Simulation summary

* rock-salt ZnTe (Fm-3m): PBEsol density ρ 7.075 g/cm3, average nearest-neighbor distance 2.829 Å, length of lattice vector a 5.658 Å, shortest distance between zinc and a neighbouring atom 2.829 Å; vs measured: ZnTe (cubic, F-43m): density 5.72 g/cm³ (298 K)
* rock-salt scandium mononitride (Fm-3m, cubic): AM05 D(E) averaged from about 0.2 eV below to about 0.2 eV above EF 0.031 states/eV per atom
* CsBr (caesium bromide) (Fm-3m, cubic), lattice parameters set to CsI values: HSE06@PBE calculated Eg (direct) 5.129 eV; vs measured: unstrained CsBr (CsCl type, Pm-3m): band gap 7.3 eV (mostly low-temperature values)
* magnesite (magnesium carbonate) (R-3c, rhombohedral): MS2 electron effective mass m* 1.20 m_e
* GaBP2 (P-4m2, tetragonal): PET-MAD-S 1.6 (machine-learned potential) Hill-averaged shear modulus GH 85.19 GPa, isotropic Young's modulus in the Voigt–Reuss–Hill (VRH) scheme 205.7 GPa, single-crystal elastic constant C11 233.0 GPa, single-crystal elastic constant C12 36.90 GPa, single-crystal elastic constant C13 71.46 GPa, single-crystal elastic constant C33 231.8 GPa
* SrSn3Te4 (Pm-3m, cubic): r2SCAN electron effective mass m* 0.13 m_e
* rock-salt lanthanum monophosphide (Fm-3m, cubic): PET-OMAD-S (machine-learned potential) νH 0.366, longitudinal wave velocity of the polycrystalline aggregate 4.153 km/s, shear sound speed (polycrystalline) 1.907 km/s, Debye temperature derived from elastic moduli 213.4 K
* NaCl-type strontium monotelluride: PBEsol length of lattice vector a 6.614 Å, density ρ 4.940 g/cm3, average nearest-neighbor distance 3.307 Å, min. Sr–1NN distance 3.307 Å, longest Sr–neighbour distance in the first coordination sphere 3.307 Å; vs measured: a = 6.65 Å (rock salt), density 4.83 g/cm³ (rock-salt)
* ScGaN2 (P3m1), -1.5% biaxial strain in the (0001) plane: PBEsol atomic volume 12.6 Å3/atom
* Al (aluminium), P = 10 GPa: PBEsol atomic volume 14.7 Å3/atom; vs measured: Al (Fm-3m) at ambient pressure: volume 16.60 Å³/atom (diffraction)
* ScAg2Ga (Fm-3m, cubic): LDA single-crystal elastic constant C44 57.15 GPa, νH 0.409
* TiTaNb2C4 (I-4m2, tetragonal): PET-OMAD-S (machine-learned potential) E_form -0.76 eV per atom
* Hf2Pd (I4/mmm, tetragonal), under biaxial strain of -0.5% in the (001) plane: SevenNet-0 (machine-learned potential) atomic volume 19.5 Å3/atom; vs measured: unstrained Hf2Pd (I4/mmm): volume 19.48 Å³/atom (diffraction)
* zinc-blende BeSe (F-43m): PBEsol bulk modulus B0 79 GPa; vs measured: bulk modulus 92 GPa (zincblende)
* AlB2-type scandium diboride: LDA D(E) averaged from about 0.2 eV below to about 0.2 eV above EF 0.305 states/eV per atom, Fermi velocity averaged over the Fermi surface 6.040 10⁵ m/s
* zinc-blende ZnS (F-43m), at 4.5 GPa: WC atomic volume 18.2 Å3/atom; vs measured: ZnS (F-43m) at ambient pressure: volume 20.51 Å³/atom (diffraction)
* rutile ruthenium oxide, P = 6 GPa: PBEsol D(E) averaged from about 0.2 eV below to about 0.2 eV above EF 0.540 states/eV per atom, direction-averaged ωp 3.710 eV, free-carrier plasma energy in the ab plane 3.714 eV, unscreened plasma frequency along c 3.702 eV, directionally averaged resistivity–mean free path product 11.56 10⁻¹⁶ Ω m², basal-plane ρλ 11.79 10⁻¹⁶ Ω m²; vs measured: RuO2 (P42/mnm) at ambient pressure: plasma energy 5.22 eV (Drude term of Drude-Lorentz fit, bulk), plasma energy 3.16 eV (in the basal plane, reflectivity)
* ZrGeC2 (R3m, rhombohedral): MACE-MPA-0 (machine-learned potential) (remark: without LO-TO splitting) highest-frequency Γ mode without LO–TO splitting 582 cm^-1
* γ-CuBr (F-43m): PBEsol bulk modulus B0 55 GPa; vs measured: bulk modulus 36.6 GPa (powder, high-pressure neutron diffraction)
* B2AsSb (R3m, rhombohedral), +1.5% [0001] uniaxial strain: PBE0@PBE calculated Eg 1.83 eV
* hexagonal rhenium diboride (P6_3/mmc, hexagonal), P = 8 GPa: PBEsol volume change -2.164 %
* hcp yttrium: AM05 (remark: without LO-TO splitting) highest-frequency Γ mode without LO–TO splitting 155 cm^-1
* GaAlN2 (P4/mmm), at 10 GPa: HSE06@PBE calculated Eg (direct) 3.823 eV
* TaGa3 (Pm-3m, cubic): rSCAN (remark: doubtful) Fermi velocity averaged over the Fermi surface 5.331 10⁵ m/s